Simulation summary

Formula  Space group  Theory  Remark  Result  measured
monoclinic K2H(NH2)  Cm  HSE06+D3  -  calculated lowest direct bandgap 4.20 eV; density ρ 1.70 g/cm3; energy relative to competing phases 22 meV atom⁻¹  -
monoclinic YBiO2Cl2  P2_1/m  HSE  -  calculated lowest direct bandgap 5.09 eV  -
tetragonal CaYPS  P4/mmm  HSE  -  calculated lowest direct bandgap 0.47 eV; density ρ 3.48 g/cm3  -
orthorhombic K3BP2  Immm  HSE  -  calculated lowest direct bandgap 2.59 eV  -
orthorhombic Cu5Te2Br  P2_12_12_1  r²SCAN  -  calculated lowest direct bandgap 0.55 eV  -
CsVF6  R-3m  HSE  -  calculated lowest direct bandgap 5.07 eV  -
LiAuTe  Cmcm  HSE  -  calculated lowest direct bandgap 2.57 eV  -
triclinic In4As2Se3  P1  HSE  -  calculated lowest direct bandgap 1.20 eV  -
tetragonal K2PdCl4  P4/mmm  HSE  -  calculated lowest direct bandgap 3.12 eV  optical gap = 1.83 eV (single crystal, 8 K, optical absorption)
trigonal PbBiTeI3  P3m1  HSE  -  calculated lowest direct bandgap 1.81 eV  -
orthorhombic NaSrBO3  Pnma  HSE  -  calculated lowest direct bandgap 5.93 eV; density ρ 3.84 g/cm3; energy relative to competing phases 8 meV atom⁻¹  NaSrBO3 (P21/c): density = 3.824 g/cm³ (X-ray density, powder X-ray diffraction)
monoclinic Sb2SiS3F4  C2  HSE  -  calculated lowest direct bandgap 3.17 eV  -
monoclinic AsSeCl  P2_1/c  HSE06+D3  -  calculated lowest direct bandgap 2.20 eV; density ρ 4.22 g/cm3; energy relative to competing phases 28 meV atom⁻¹  -
RbCdSb  P63/mmc  HSE  -  calculated lowest direct bandgap 0.75 eV  -
Li2HgO2  I4/mmm  HSE  -  calculated lowest direct bandgap 4.55 eV  -
InGaSe2S  Cc  r²SCAN  -  calculated lowest direct bandgap 1.38 eV  -
monoclinic YSbO2I2  Cm  HSE  -  calculated lowest direct bandgap 3.43 eV  -
monoclinic BiTaO4  C2/c  HSE  -  calculated lowest direct bandgap 4.40 eV; calculated band gap with SOC 3.67 eV  BiTaO4 (P-1): band gap = 3.06 eV (powder, UV-vis diffuse reflectance)
orthorhombic Ho2ZnTiO6  Pmc2_1  HSE  4f levels left out  calculated lowest direct bandgap 4.84 eV  -
monoclinic ThTe2Br2  C2/m  HSE  -  calculated lowest direct bandgap 1.03 eV  -
tetragonal RbTlBr2  P4/mmm  HSE  -  calculated lowest direct bandgap 3.47 eV  -
monoclinic CsSbF4  P2_1  r²SCAN  -  calculated lowest direct bandgap 4.59 eV  -
orthorhombic SnOF2  Imma  HSE  -  calculated lowest direct bandgap 3.64 eV  -
orthorhombic NaLiPdTe2  Cmc2_1  HSE  -  calculated lowest direct bandgap 1.56 eV  -